zinc blende boron monoarsenide
functional: HSE06+D3(BJ)
calculated direct band gap: 4.129 eV
experiment: smallest direct gap = 4.12 eV (zinc blende, 300 K, spectroscopic ellipsometry)